Calculated properties

vacancy-ordered double perovskite Cs<sub>2</sub>SnI<sub>6</sub> was studied in PW91, where its average volume per atom equals 48 Å³ per atom. Experiment gives it a volume of 43.67 Å³/atom (293 K, diffraction).